First-principles data

PBEsol predicts that tetragonal BaSrHfZrO$_{6}$ in P4/nmm has an a of 5.860 Å, a c of 8.286 Å, a ρ$_{calc}$ of 6.895 g cm⁻³ and a mean nearest-neighbour distance of 2.228 Å. PBE predicts that tetragonal PbHfO$_{2}$S in P4/mmm has an a of 4.136 Å, a c of 5.206 Å, a ρ$_{calc}$ of 8.385 g cm⁻³, a mean nearest-neighbour distance of 2.346 Å, a shortest S–X distance (X in the first shell) of 2.603 Å and a maximum distance from S to its first-shell neighbors of 2.925 Å. PBE predicts that orthorhombic ordered Zr$_{0.5}$Ti$_{0.5}$Si$_{2}$ in Amm2 (under uniaxial strain of -0.5% in the [010] direction) has an a of 3.630 Å, a b lattice parameter of 3.606 Å, a c of 14.26 Å, a ρ$_{calc}$ of 4.473 g cm⁻³, a mean nearest-neighbour distance of 2.541 Å and a shortest Ti–X distance (X in the first shell) of 2.617 Å. PBE gives Pb2CdSeTe2 in P-3m1 an a of 4.463 Å, a c of 10.88 Å, a ρ$_{calc}$ of 7.619 g cm⁻³ and a mean nearest-neighbour distance of 3.092 Å. rev-vdW-DF2 gives TiZrTe4 in P2/m (+2.4% uniaxial strain along [010]) an a of 6.534 Å, a b lattice parameter of 3.930 Å, a c of 6.655 Å, a ρ$_{calc}$ of 6.311 g cm⁻³, a mean nearest-neighbour distance of 2.814 Å and a shortest Ti–X distance (X in the first shell) of 2.803 Å. Experiment gives TiZrTe4 (P2/m) c = 6.55 Å (X-ray diffraction, on the paper's own axes). PBEsol gives monoclinic CuZr in Cm an a of 6.409 Å, a b lattice parameter of 8.163 Å, a c of 5.354 Å, a ρ$_{calc}$ of 7.606 g cm⁻³, a mean nearest-neighbour distance of 2.616 Å and an interaxial angle β in the conventional cell of 105.2 deg. Experimentally, CuZr (amorphous, metallic glass) has a density of 7.33 g/cm³. PBE+U predicts that tetragonal Ba$_{3}$CoO$_{4}$F in I4/mcm has an a of 7.256 Å and a c of 11.86 Å. r2SCAN predicts that tetragonal PdAuPb$_{4}$ in I422 (under biaxial strain of +2.4% in the (001) plane) has an a of 7.310 Å, a c of 5.722 Å, a ρ$_{calc}$ of 12.30 g cm⁻³, a mean nearest-neighbour distance of 3.017 Å, a shortest Pd–X distance (X in the first shell) of 2.861 Å and a maximum distance from Pd to its first-shell neighbors of 3.095 Å. PBE+U predicts that triclinic Cd$_{3}$Mn$_{2}$O$_{5}$ in P$\bar{1}$ has an a of 4.689 Å, a b lattice parameter of 5.705 Å and a c of 5.741 Å. rev-vdW-DF2 predicts that C in R-3m has an a of 2.465 Å, a c of 20.55 Å, a ρ$_{calc}$ of 2.213 g cm⁻³ and a mean nearest-neighbour distance of 1.423 Å. When C (phase not stated) is measured, the density is 2200 kg/m³ (293 K, solid carbon). PBEsol predicts that orthorhombic MnFe$_{2}$Ni$_{9}$ in Cmmm (under biaxial strain of +1.6% in the (001) plane) has an a of 5.027 Å, a b lattice parameter of 15.07 Å, a c of 3.431 Å, a ρ$_{calc}$ of 8.878 g cm⁻³, a mean nearest-neighbour distance of 2.458 Å and a shortest Mn–X distance (X in the first shell) of 2.488 Å. r2SCAN predicts that triclinic ordered KCl$_{0.5}$Br$_{0.5}$ in P$\bar{1}$ has an a of 4.559 Å, a b lattice parameter of 7.893 Å, a c of 7.907 Å, a ρ$_{calc}$ of 2.396 g cm⁻³ and a mean nearest-neighbour distance of 3.194 Å. PBE+U predicts that cubic CdFeMn$_{4}$O$_{8}$ in F$\bar{4}$3m has an a of 8.759 Å. PBE predicts that rhombohedral ordered Zn$_{0.5}$Cd$_{0.5}$Te in R3m (under biaxial strain of +1.5% in the (0001) plane) has an a of 4.587 Å, a c of 44.12 Å, a ρ$_{calc}$ of 5.366 g cm⁻³, a mean nearest-neighbour distance of 2.750 Å, a shortest Zn–X distance (X in the first shell) of 2.674 Å and a maximum distance from Zn to its first-shell neighbors of 2.765 Å. PBE+U predicts that orthorhombic EuReC$_{4}$ in Pbam has an a of 7.286 Å, a b lattice parameter of 12.46 Å and a c of 2.934 Å. PBE+D3(BJ) gives In2SbI in P63mc (+2% biaxial strain in the (0001) plane) an a of 4.685 Å, a c of 17.31 Å, a ρ$_{calc}$ of 4.829 g cm⁻³, a mean nearest-neighbour distance of 2.952 Å, a shortest I–X distance (X in the first shell) of 3.159 Å and a maximum distance from I to its first-shell neighbors of 3.159 Å. PBEsol predicts that monoclinic TiPdPt$_{2}$Si$_{3}$Ge in Pm (under uniaxial strain of -1.5% in the [001] direction) has an a of 5.600 Å, a b lattice parameter of 3.587 Å, a c of 6.095 Å, a ρ$_{calc}$ of 9.514 g cm⁻³, a mean nearest-neighbour distance of 2.452 Å and a shortest Pd–X distance (X in the first shell) of 2.421 Å. PBE predicts that CdZn3Te4 in P3m1 (+1.5% uniaxial strain along [0001]) has an a of 4.406 Å, a c of 14.83 Å, a ρ$_{calc}$ of 5.454 g cm⁻³, a mean nearest-neighbour distance of 2.709 Å, a shortest Cd–X distance (X in the first shell) of 2.804 Å and a maximum distance from Cd to its first-shell neighbors of 2.861 Å. PBEsol gives SnO2 in C2 (+2% biaxial strain in the (001) plane) an a of 8.871 Å, a b lattice parameter of 14.41 Å, a c of 5.663 Å, a ρ$_{calc}$ of 3.045 g cm⁻³, a mean nearest-neighbour distance of 1.950 Å and a shortest O–X distance (X in the first shell) of 1.939 Å. In experiments on unstrained SnO2 (cassiterite, P42/mnm), the density is 7 g/cm³ (synthetic). PBE predicts that orthorhombic GaAl$_{2}$As$_{3}$ in Cmcm (pressurized to 4 GPa) has an a of 4.162 Å, a b lattice parameter of 22.50 Å, a c of 5.540 Å, a ρ$_{calc}$ of 4.462 g cm⁻³, a mean nearest-neighbour distance of 2.447 Å and a shortest Ga–X distance (X in the first shell) of 2.460 Å. PBE predicts that monoclinic ordered Ta$_{0.5}$Nb$_{0.5}$P in C2 has an a of 4.723 Å, a b lattice parameter of 11.43 Å, a c of 7.465 Å, a ρ$_{calc}$ of 8.749 g cm⁻³, a mean nearest-neighbour distance of 2.538 Å and an interaxial angle β in the conventional cell of 108.4 deg. PBEsol gives orthorhombic Co$_{3}$Ag$_{3}$In$_{2}$Bi$_{2}$ in Pmm2 an a of 4.429 Å, a b lattice parameter of 5.317 Å, a c of 8.077 Å, a ρ$_{calc}$ of 10.02 g cm⁻³ and a mean nearest-neighbour distance of 2.549 Å. PBE predicts that orthorhombic Pb$_{2}$HfTiO$_{6}$ in Pmm2 (under biaxial strain of +0.8% in the (001) plane) has an a of 4.086 Å, a b lattice parameter of 8.076 Å, a c of 4.235 Å, a ρ$_{calc}$ of 8.754 g cm⁻³, a mean nearest-neighbour distance of 2.060 Å and a shortest Pb–X distance (X in the first shell) of 2.505 Å. PBEsol predicts that hexagonal HfMoN$_{2}$ in P$\bar{6}$m2 (under biaxial strain of -1% in the (0001) plane) has an a of 2.946 Å, a c of 5.565 Å, a ρ$_{calc}$ of 12.01 g cm⁻³, a mean nearest-neighbour distance of 2.171 Å, a shortest Mo–X distance (X in the first shell) of 2.144 Å and a maximum distance from Mo to its first-shell neighbors of 2.144 Å.